First-principles data

## orthorhombic Cd2Co3N2Ni3 [Pmmm, No. 47], +4.5% strain along the [100] axis, no transverse cell relaxation
DFT (r2SCAN) results
density of states within about 0.2 eV of the Fermi level: 0.468 states/eV per atom
spin polarisation near the Fermi level: -57.74 %
largest spin moment on one atom: 1.447 μB

## monoclinic CoPtTi2Zr2 [C2/m, No. 12]
DFT-PBEsol results
density of states within about 0.2 eV of the Fermi level: 0.952 states/eV per atom

## tetragonal ordered Mg0.5Zn0.5Cu3 [P4/mmm, No. 123]
PBEsol+D3(BJ) results
density of states within about 0.2 eV of the Fermi level: 0.289 states/eV per atom

## trigonal S3TeTiW [P3m1, No. 156]
DFT (r2SCAN) results
density of states within about 0.2 eV of the Fermi level: 0.416 states/eV per atom
spin polarisation near the Fermi level: 59.80 %
largest spin moment on one atom: 0.525 μB

## Ir2Cu3Al3 [P-6m2]
PW91 results
density of states within about 0.2 eV of the Fermi level: 0.417 states/eV per atom

## tetragonal FHZr2 [P-4m2, No. 115]
DFT-PBEsol results
density of states within about 0.2 eV of the Fermi level: 0.470 states/eV per atom
mean Fermi velocity: 3.480 10⁵ m/s

## tetragonal C2HfTa [P4/mmm, No. 123]
DFT (r2SCAN) results
density of states within about 0.2 eV of the Fermi level: 0.251 states/eV per atom
mean Fermi velocity: 8.508 10⁵ m/s
shear modulus (Hill average): 215.8 GPa
Young's modulus (Hill average): 519.5 GPa
elastic constant C11: 565.4 GPa
elastic constant C12: 174.7 GPa
lab value: C2HfTa (alloy, Fm-3m): Young's modulus 559.3 GPa

## rock-salt hafnium mononitride [Fm-3m, No. 225], -3% biaxial strain parallel to (001)
DFT-PBE results
density of states within about 0.2 eV of the Fermi level: 0.296 states/eV per atom
mean Fermi velocity: 10.85 10⁵ m/s
energy relative to the unstrained cell: 50.38 meV/atom
mean in-plane stress, positive in tension: -24.20 GPa

## monoclinic lithium nickelate (LiNiO2) [C2/m, No. 12]
WC results
remark: doubtful
density of states within about 0.2 eV of the Fermi level: 0.211 states/eV per atom
spin polarisation near the Fermi level: 98.94 %

## triclinic Al4Co2CuPt [P1, No. 1], +1.6% strain along the [001] axis, no transverse cell relaxation
DFT (r2SCAN) results
density of states within about 0.2 eV of the Fermi level: 0.651 states/eV per atom
energy relative to the unstrained cell: 2.723 meV/atom
uniaxial stress, positive in tension: 4.239 GPa

## La2AlAs3 [P-6m2]
DFT-PBE results
density of states within about 0.2 eV of the Fermi level: 0.434 states/eV per atom

## hexagonal AlV [P-6m2, No. 187], +4.5% biaxial strain parallel to (0001)
WC results
density of states within about 0.2 eV of the Fermi level: 0.773 states/eV per atom
mean Fermi velocity: 3.520 10⁵ m/s

## Sn2Ge3 [Cm], +2.25% biaxial strain in the (001) plane, other dimensions held
DFT (r2SCAN) results
density of states within about 0.2 eV of the Fermi level: 0.037 states/eV per atom
energy relative to the unstrained cell: 10.55 meV/atom
mean in-plane stress, positive in tension: 2.763 GPa

## tetragonal ordered Sn1.5Ge0.5C [I-4m2, No. 119]
DFT (r2SCAN) results
density of states within about 0.2 eV of the Fermi level: 0.283 states/eV per atom

## Hf2GaAl [Cmmm], -1% biaxial strain in the (010) plane
DFT-PBE results
density of states within about 0.2 eV of the Fermi level: 0.701 states/eV per atom
energy relative to the unstrained cell: 1.972 meV/atom
mean in-plane stress, positive in tension: -1.739 GPa

## In3Te2S [I4/mmm], at 3 GPa
DFT-PBEsol results
density of states within about 0.2 eV of the Fermi level: 0.413 states/eV per atom

## Mg2Pb [Fm-3m], +2% uniaxial strain along [110], other dimensions held
r²SCAN+D3(BJ) results
density of states within about 0.2 eV of the Fermi level: 0.043 states/eV per atom
energy relative to the unstrained cell: 2.617 meV/atom
uniaxial stress, positive in tension: 1.552 GPa

## monoclinic Na6Sn2Zn [C2/m, No. 12]
DFT (LDA) results
density of states within about 0.2 eV of the Fermi level: 0.105 states/eV per atom

## cubic IrPtSi [F-43m, No. 216]
DFT-PBEsol results
density of states within about 0.2 eV of the Fermi level: 0.688 states/eV per atom
mean Fermi velocity: 3.641 10⁵ m/s

## trigonal AlBP2 [P-3m1, No. 164]
PBE+D3(BJ) results
density of states within about 0.2 eV of the Fermi level: 0.316 states/eV per atom

## monoclinic CGe3Si2Sn2 [Cm, No. 8], +1.5% biaxial strain parallel to (100)
DFT-PBE results
density of states within about 0.2 eV of the Fermi level: 0.184 states/eV per atom
energy relative to the unstrained cell: 4.386 meV/atom
mean in-plane stress, positive in tension: 2.054 GPa

## rhombohedral C2Hf5N3 [R-3m, No. 166], -1.2% biaxial strain parallel to (0001)
DFT-PBE results
density of states within about 0.2 eV of the Fermi level: 0.228 states/eV per atom
energy relative to the unstrained cell: 6.129 meV/atom
mean in-plane stress, positive in tension: -6.767 GPa

## AuAg3 [Cmmm]
WC results
density of states within about 0.2 eV of the Fermi level: 0.270 states/eV per atom

## tetragonal PdRu [P4/mmm, No. 123]
DFT (LDA) results
density of states within about 0.2 eV of the Fermi level: 1.478 states/eV per atom
mean Fermi velocity: 4.118 10⁵ m/s